crystal, space group, case, functional, remark, result, experiment
W2Mo2Te5SSe2, Cm, -, r²SCAN+rVV10, -, smallest first-neighbour distance of tellurium 2.708 angstrom; longest Te bond length in the first coordination shell 2.735 angstrom, -
FeCu3Co4Mn4Ni4, "I4mm, no. 107", 10 GPa, DFT (PBE), -, relative volume change -4.971 %, -
Zr4Nb2CN5, "P-3m1, no. 164", -, DFT (PBEsol), -, V/N 11 Å³ per atom, -
rock-salt zirconium mononitride, -, -, WC, -, electronic density of states near the Fermi level (within about 0.2 eV) 0.334 states/eV per atom; Fermi-surface average of vF 10.16 10⁵ m/s, -
Ba3TaHf2O9, "P4/mmm, no. 123", -, r2SCAN meta-GGA, doubtful, electronic density of states near the Fermi level (within about 0.4 eV) 0.148 states/eV per atom, -
Ag2NiGeTe4, "I-42m, no. 121", -, DFT (PBEsol), -, calculated band-gap energy 0.0 eV, -
La2YLuO6, "Pm, no. 6", -3.6% uniaxial strain parallel to [010], DFT (PBE), doubtful, CBM effective mass 1.30 m₀, -
CoAl5, R-3c, -, PET-OMat-S (machine-learned potential), -, elastic stiffness coefficient c44 15.31 GPa, -
BaHfN2, "R3m, no. 160", -1.2% (0001) biaxial strain, DFT (PBEsol), -, static dielectric constant 12, -
Zn4GeSiO8, "I-4, no. 82", -, HSE06@PBE, -, calculated band-gap energy 4.3 eV, -
TiNbN2, "P-6m2, no. 187", -, DFT (PBEsol), -, lattice parameter a 2.907 angstrom; c-axis length 5.521 angstrom; volumetric mass density 6.936 g/cc; average nearest-neighbor distance ⟨dNN⟩ 2.165 angstrom, -
HfZrNi6, "P-6m2, no. 187", "+3% [11-20] uniaxial strain, lateral dimensions fixed", DFT (PBE), -, electronic density of states near the Fermi level (within about 0.2 eV) 0.274 states/eV per atom; total energy per atom referenced to zero strain 9.182 meV/atom, -
SnSi3C4, "P3m1, no. 156", +2.25% (0001) biaxial strain, DFT (PBE), -, static dielectric constant 12, -
In4SiGe3O14, "R-3m, no. 166", -1% uniaxial strain parallel to [1-100], DFT (PBE), -, CBM effective mass 0.19 m₀, -
CdCl2-type NiCl2, R-3m, +2% biaxial strain in the (0001) plane, TASK, -, maximum site-projected spin moment 1.641 μ_B, unstrained NiCl2 (R-3m): ordered moment 2.11 μB (for Ni)
MnAgGe, "I4/mmm, no. 139", -, PET-OMat-S (machine-learned potential), -, formation energy per atom 0.2 eV/atom, -
Li2InAlTe4, "I-4, no. 82", -, DFT (PBEsol), -, CBM effective mass 0.48 m₀, -
LaYS3 (lanthanum yttrium sulfide), "P3m1, no. 156", +1% uniaxial strain parallel to [11-20], DFT (PBEsol), -, V/N 24 Å³ per atom, -
FeCo2NiB2, Cm, -, PET-OMat-S (machine-learned potential), -, V/N 9 Å³ per atom, -
CdZnSe2, P3m1, +1.5% uniaxial strain along [0001], GLLB-SC, -, CBM effective mass 0.11 m₀, -
PtNiGe2, "Pmn2_1, no. 31", under +3.6% shear between [010] and [001], DFT (PBE), -, electronic density of states near the Fermi level (within about 0.2 eV) 0.302 states/eV per atom, -
MnGe3Te4, Cmmm, -, MACE-MPA-0 (machine-learned potential), without LO-TO splitting, ω_max(Γ) 161 cm^-1, -
LaInGa, "P-6m2, no. 187", at the lattice parameters of LaHgGa, rSCAN, -, electronic density of states near the Fermi level (within about 0.2 eV) 0.494 states/eV per atom; Fermi-surface average of vF 5.488 10⁵ m/s, -
Ag3SBr, R3, on the lattice of Ag3SI, vdW-DF-cx, doubtful, hole effective mass (harmonic mean over directions) 1.178 m₀, -
LiLaRu2O6, "P4/mmm, no. 123", -, SevenNet-l3i5 (machine-learned potential), -, formation energy per atom -1.6 eV/atom, -
NbO2 (niobium dioxide), "C2/m, no. 12", +2.4% (100) biaxial strain, DFT (PBEsol), -, electronic density of states near the Fermi level (within about 0.4 eV) 0.324 states/eV per atom; total energy per atom referenced to zero strain 7.818 meV/atom; mean in-plane stress σ∥ (positive = tensile) 3.964 GPa, -
RbLuAg8Sb4, C2/m, -, r2SCAN meta-GGA, -, V/N 23 Å³ per atom, -
Ga2BAs3, Imm2, -1% biaxial strain in the (010) plane, DFT (PBE), -, lattice parameter a 3.782 angstrom; b-axis length 11.58 angstrom; c-axis length 5.458 angstrom; volumetric mass density 5.212 g/cc; average nearest-neighbor distance ⟨dNN⟩ 2.226 angstrom; smallest first-neighbour distance of arsenic 2.091 angstrom, -
monoclinic sodium hydroxide, -, -, SevenNet-0 (machine-learned potential), -, formation energy per atom -1.4 eV/atom, NaOH (Cmcm): formation enthalpy -425.8 kJ/mol (298 K)
L12 ScIn3, -, -, rSCAN, -, V/N 23 Å³ per atom, volume 22.18 Å³/atom (diffraction)
Sc3In2AlN6, P3m1, -, DFT (PBE), -, CBM effective mass 0.26 m₀, -
Mo2RuCuAl8, "Pmm2, no. 25", +1% (001) biaxial strain, PET-OMAD-S (machine-learned potential), -, V/N 18 Å³ per atom, -